iron monosilicide [Pm-3m, No. 221], -1.5% uniaxial strain parallel to [001]; DFT (r2SCAN) (remark: doubtful); average Fermi velocity: 1.504 10⁵ m/s
Sr-Ni-Ag compound Sr₂NiAg [P6₃/mmc, No. 194]; DFT (r2SCAN); calculated density: 4.309 g/cm3; average nearest-neighbor distance ⟨dNN⟩: 2.887 Å; unit-cell parameter a: 4.408 Å; average of the 3 shortest interatomic distances from the Ag site: 2.545 Å
magnesium tin arsenide MgSnAs₂ [Cm, No. 8]; PBEsol+D3(BJ); density of states within about 0.2 eV of the Fermi energy: 0.097 states/eV per atom
rubidium lithium mercury telluride RbLiHgTe₂ [I-4m2, No. 119]; LC-ωPBE; theoretical band gap Eg: 5.83 eV
Mo-Co-Al compound MoCo₄Al₅ [P4/mmm, No. 123], (001)-plane biaxial strain: +2.4%, cell clamped out of plane; optPBE-vdW; density of states within about 0.2 eV of the Fermi energy: 0.745 states/eV per atom; strain energy Es: 16.23 meV atom⁻¹; mean in-plane stress (negative in compression): 8.412 GPa
C₉SeSr₉Te₂ [P-62m, No. 189]; SevenNet-l3i5 (machine-learned potential); min. optical phonon freq. at Γ (imag. as negative): 50.42 cm-1
LiIrS2 [P-3m1]; DFT (PBEsol); Debye temperature from elastic wave velocities: 337.8 K
Ni-Ag-Sn compound Ni₂Ag₂Sn₃ [Amm2, No. 38]; PET-OMat-S (machine-learned potential); bulk modulus: 75 GPa
GeO₂Se₂Sr₂ [C2/m, No. 12]; DFT (r2SCAN); volume: 20.1 Å³/atom
orthorhombic inverse perovskite Ca₃OSi [Pnma, No. 62], pressure: 4.5 GPa; DFT (r2SCAN); volume: 19.7 Å³/atom [experiment: Ca3OSi (Pnma) at ambient pressure: volume = 20.98 Å³/atom (diffraction)]
Zr-Ir-Ru compound Zr₂IrRu₃ [R-3m, No. 166], biaxially strained by -0.75% in the (0001) plane; DFT (r2SCAN); theoretical band gap Eg: 0.00 eV
Ag-In-Sn compound Ag₃In₂Sn₂ [I4mm, No. 107], biaxially strained by -1% in the (001) plane; DFT (PBEsol); strain perpendicular to the (001) plane: 1.851 %